DFT results

compound	symmetry	case	lab value	functional	remark	calculated band gap E_g [eV]
RhAg4	I4/m	+1.2% uniaxial strain along [001]	-	BLYP	-	0.00
Ca2MgNP	P4/mmm	-	-	MS1	doubtful: the gap is so narrow that the bands may be crossed or inverted	0.05
Sr2WO5	C2/c	ε_biax = +2.4% in the (001) plane	unstrained Sr2WO5 (Pna21): band gap = 4.0 eV (powder, UV-vis diffuse reflectance)	DFT-HSE06	-	3.72
Zr2ZnAl	I4/mmm	-	-	TM	-	0.00
CaCd3	Pm-3m	on the lattice of CaIn3	-	HSEsol	-	0.00
RbAcTe2	P63/mmc	on the lattice of CsAcTe2	-	DD-PBE0	-	3.10
hexagonal actinium sesquioxide	-	at 8 gigapascals	-	DFT-HSE06	-	5.29
Sr2AuP	R-3m	-	-	DFT-HSE06	-	1.02
La4Se3SCl4	Pm	ε_biax = +2.4% in the (001) plane	-	DFT-HSE06	-	2.22
Ge7Si	Cm	+2.25% shear strain between [100] and [010]	-	GFN1-xTB (tight binding)	doubtful: the gap is so narrow that the bands may be crossed or inverted	0.10
Ti6Nb2VZn3	Cmmm	under biaxial strain of +2.4% in the (001) plane, other dimensions fixed	-	DFT-r2SCAN	-	0.00
infinite-layer SrCuO2	P4/mmm	[110], [001] shear strain component = +6.75%	unstrained SrCuO2 (phase not stated): optical gap = 1.8 eV	r2SCAN+rVV10	-	0.00
TiIrRhCu	Pmmm	-	-	DFT-HSE06	-	0.00
TiTa2Mn	P4/mmm	-	-	HISS+SOC	-	0.00
potassium metatantalate	Pm-3m	-	band gap = 3.6 eV (perovskite)	DFT-HSE06	-	3.58
Na3Ag3As2	R-3m	-	-	DFT-HSE06	-	0.81
Mg2Cd3Se5	R-3m	+1.8% shear strain between [1-100] and [11-20]	-	DD-r2SCANH	-	1.43
Y6BiO12	R-3	-3% biaxial strain in the (11-20) plane	-	DFT-HSE06	-	0.00
Cs2NaZnF6	Fm-3m	-	-	DFT-HSE06	-	0.00
GaAlPAs	R3m	uniaxial strain ε = -3% along [0001]	-	SCAN0	-	2.74
LuIn2GaN4	P3m1	-	-	TPSSh	-	1.23
Y2Pt3AuAl2	P3m1	in the unit cell of Y2Pt3NiAl2	-	TM	-	0.00
NaLi2Bi	R3m	-	-	DFT (LDA)	doubtful: so small a gap may close between the k-points	0.02
Sc6CuAuIn4	I4/mmm	-	-	r2SCAN+rVV10+SOC	-	0.00